η2-AlCu, +2.4% [001] uniaxial strain by PET-MAD-S 1.6 (machine-learned potential) -> average volume per atom 14 Å³/atom [experiment: unstrained AlCu (C2/m): volume 14.03 Å³/atom (diffraction)]
HfZrTi2O8 in C222 by PBEsol -> average volume per atom 13 Å³/atom
Al9Ti2W in P4/mmm, no. 123, -1.6% [001] uniaxial strain by PBEsol -> average volume per atom 15 Å³/atom
GaAlAsSb in P3m1, +2% biaxial strain in the (0001) plane by PET-OMAD-S (machine-learned potential) -> average volume per atom 26 Å³/atom
CaIn2Si2 in P4mm, no. 99 by PET-OMat-S (machine-learned potential) -> average volume per atom 28 Å³/atom
KLiO6Ta2 in R3, no. 146, under biaxial strain of +1.2% in the (0001) plane by PBE -> average volume per atom 13 Å³/atom
AsNa3Se4 in P-42_1c, no. 114, under 3 GPa by PET-OMAD-S (machine-learned potential) -> average volume per atom 22 Å³/atom
Rb6OBr4 in R-3c by PBEsol -> average volume per atom 36 Å³/atom [experiment: volume 36.95 Å³/atom (diffraction)]